Computed values

* CdCl2 (R-3m): r2SCAN (remark: the highest polar mode's) νTO(Γ) 207 cm^-1
* orthorhombic CaZrO3 (Pnma): vdW-DF3-opt2 rigidity modulus μ of the isotropic aggregate 89.9 GPa, polycrystalline Young's modulus E 227 GPa, effective isotropic Poisson ratio 0.261, single-crystal elastic constant C11 303 GPa, single-crystal elastic constant C12 88.3 GPa, single-crystal elastic constant C13 116 GPa [expt.: Young's modulus = 180 GPa (ceramic)]
* OTeTh (No. 129): RPBE (remark: it relaxed far from the starting structure) formation energy from the elements -2.53 eV/atom
* rock-salt EuS: r2SCAN0 formation energy from the elements -2.51 eV/atom [expt.: formation enthalpy = -451.9 kJ/mol (cubic, 298 K)]
* tugarinovite (MoO2): r2SCAN+D4 m_spin(Mo) 0.00 μB
* YbAl2 (Fd-3m): optB86b-vdW formation energy from the elements -0.45 eV/atom
* rock-salt LuN, r²SCAN-relaxed geometry: HSE06 with spin-orbit coupling theoretical band gap Eg 0.79 eV [expt.: band gap = 1.6 eV (rock-salt)]
* CdCsDySe3 (No. 63), based on the r²SCAN-rVV10 crystal structure: PBEsol with ACBN0's U's (remark: 4f levels left out) theoretical band gap Eg 3.06 eV [expt.: band gap = 2.57 eV (single crystal, (010) face)]
* blue gold (AuIn2): HSE06 θD 175 K [expt.: Debye temperature = 187 K (CaF2 type, calorimetric, extrapolated to 0 K)]
* CoGa2O4 (Imma): RPBE formation energy from the elements -1.34 eV/atom
* hexagonal perovskite Ba5Nb4O15: revPBE cell volume per atom 15.1 Å3/atom [expt.: volume = 14.28 Å³/atom (298 K, diffraction)]
* In6S7 (No. 11): B3LYP formation energy from the elements -0.63 eV/atom
* cubic CoSe2 (No. 205): BLYP a 6.025 Å [expt.: a = 5.86 Å (cP12)]
* Ge: optB88-vdW (remark: without LO-TO splitting) maximum zone-center phonon frequency (no LO-TO splitting) 272 cm^-1 [expt.: highest zone-centre phonon = 300.5 cm⁻¹ (diamond cubic, 300 K, micro-Raman spectroscopy)]
* GaN: LAK rigidity modulus μ of the isotropic aggregate 118 GPa, polycrystalline Young's modulus E 291 GPa, effective isotropic Poisson ratio 0.234, single-crystal elastic constant C11 359 GPa, single-crystal elastic constant C12 115 GPa, single-crystal elastic constant C13 75.2 GPa [expt.: shear modulus = 123 GPa (isotropic average of measured elastic constants), Young's modulus = 287 GPa (wurtzite), Poisson's ratio = 0.183 (298 K), C11 = 390 GPa (single crystal, 300 K), C12 = 145 GPa (wurtzite), C13 = 110 GPa (wurtzite, 298 K)]
* 1T-TiS2 (P-3m1): r2SCAN+D4 a 3.414 Å, unit-cell parameter c 5.790 Å [expt.: a = 3.405, c = 5.691 Å (C6)]